trigonal Ge2Al2O5 (#164) was studied in r2SCAN (remark: doubtful: so small a gap may close between the k-points), where its computed Eg equals 0.0 eV.
Within HSE06, thenardite (Na2SO4) (+4.5% biaxial strain in the (001) plane) is found to have a computed Eg of 6.7 eV.
When Cd0.5Zn0.5S0.5Se0.5 (wurtzite, P63mc) is measured, the band gap is 2.43 eV (film, 300 K, optical transmission). trigonal ordered Cd0.5Zn0.5S0.5Se0.5 (#156) (-2.4% uniaxial strain along [0001]) was studied in HSE06@PBE, where its computed Eg equals 1.7 eV.
Sc2InAlO6 (R3) (R3 order with 23% unlike pairs) was studied in PBEsol, where its computed Eg equals 3.8 eV.